First-principles data

Task: estimate the PBEsol result for Ba₂Mn₃Sb₂O₂ (space group I4/mmm).
Answer: formation enthalpy -1.1 eV/atom

Task: estimate the PBEsol result for HfSn₂SiO₈ (space group Pmmm).
Answer: formation enthalpy -2.3 eV/atom

Task: estimate the r2SCAN+D3(BJ) result for C₄H₃Cl₂NS (space group P2₁/c).
Answer: atomic volume 14 Å³/atom
When it is measured, the volume is 15.05 Å³/atom (293 K, diffraction).

Q: What does PBEsol give for YAuOS (space group Cmme) ((001) in-plane biaxial strain of +2%) (remark: doubtful)?
A: The average electron effective mass is 0.20 mₑ.

Q: What does PBEsol+SOC give for VAg₂ (space group Immm) (remark: not the ground state; doubtful)?
A: The DOS within ~0.2 eV of EF is 1.143 states/eV per atom.

Task: estimate the r2SCAN result for GaBN₂ (space group P4̄m2) (-1% strain applied along the [110] axis) (remark: doubtful: the result may have an error that comes from the set-up or the analysis).
Answer: directionally averaged hole effective mass (harmonic mean) 0.581 mₑ

Q: What does LDA give for Pb₂CdSnS₄ (space group R3̄m)?
A: The atomic volume is 23 Å³/atom.

Q: What does PBEsol give for Sc4CdCu2Zn (space group R-3m) (+1.5% biaxial strain in the (0001) plane, other dimensions held)?
A: The DOS within ~0.2 eV of EF is 0.894 states/eV per atom, the energy difference ΔE with respect to the unstrained lattice is 5.243 meV per atom and the average in-plane stress (tensile positive) is 2.972 GPa.

Q: What does rev-vdW-DF2 give for PdCrTe4 (space group P2/m)?
A: The DOS within ~0.2 eV of EF is 0.438 states/eV per atom, the spin polarization near the Fermi level is 17.30 % and the maximum site-projected spin moment is 2.772 μ_B.

Q: What does r2SCAN give for Re₆IrCo (space group P4/mmm)?
A: The formation enthalpy is 0.0 eV/atom.

Q: What does PBE0 give for C₆HI₂N₃O₆ (space group C2)?
A: The theoretical band-gap energy is 3.8 eV.

Q: What does r2SCAN give for InGaAl3Sb5 (space group R3m) (-3% biaxial strain in the (0001) plane)?
A: The theoretical lowest direct band-gap energy E_dir is 0.678 eV.

Task: estimate the r2SCAN+D3(BJ) result for AlSe₂ (space group P1̄).
Answer: bulk modulus K 21 GPa

Task: estimate the HSE06 result for Zr3B2 (space group P4/mbm).
Answer: atomic volume 15 Å³/atom

Task: estimate the PBEsol result for Ti₂SiCrC₄ (space group P3m1).
Answer: lowest ω_opt(Γ) (< 0 if imaginary) 84.97 1/cm

Q: What does PBEsol give for hcp Cu (space group P6₃/mmc) ((0001) in-plane biaxial strain of +1.5%)?
A: The lowest ω_opt(Γ) (< 0 if imaginary) is 118.1 1/cm.

Task: estimate the MACE-MPA-0 (machine-learned potential) result for HfNbC₂ (space group P4/mmm).
Answer: G_VRH 197.0 GPa, E_Hill 485.1 GPa, C11 564.7 GPa, C12 212.7 GPa, C13 132.6 GPa and C33 622.6 GPa

Task: estimate the Stillinger-Weber (force field) result for Zn₂Hg₂STe₃ (space group P3m1).
Answer: atomic volume 29 Å³/atom

Q: What does vdW-DF-cx give for V₅PtC₂ (space group Immm)?
A: The DOS within ~0.2 eV of EF is 0.958 states/eV per atom.

Q: What does r2SCAN give for Co₃PtCu (space group R3m) (7.5 GPa)?
A: The DOS within ~0.2 eV of EF is 0.684 states/eV per atom, the spin polarization near the Fermi level is -60.06 % and the maximum site-projected spin moment is 1.958 μ_B.

Task: estimate the LDA result for C49 ZrSi₂ (20 GPa).
Answer: DOS within ~0.2 eV of EF 0.177 states/eV per atom

Task: estimate the SevenNet-0 (machine-learned potential) result for Sr4AuIn3 (space group Pmm2).
Answer: bulk modulus K 30 GPa

Q: What does HSE06 give for TiO₂(B) (space group C2/m) (-1% strain applied along the [100] axis)?
A: The theoretical lowest direct band-gap energy E_dir is 4.569 eV.
When unstrained TiO2 (anatase, I41/amd) is measured, the smallest direct gap is 3.5 eV.

Q: What does HSE06 give for wurtzite-stannite Cu₂CdGeS₄ (space group Pmn2₁) (+0.8% strain applied along the [001] axis)?
A: The longest S–X distance (X = first-shell neighbor) is 2.562 Å and the average transverse strain is -0.201 %.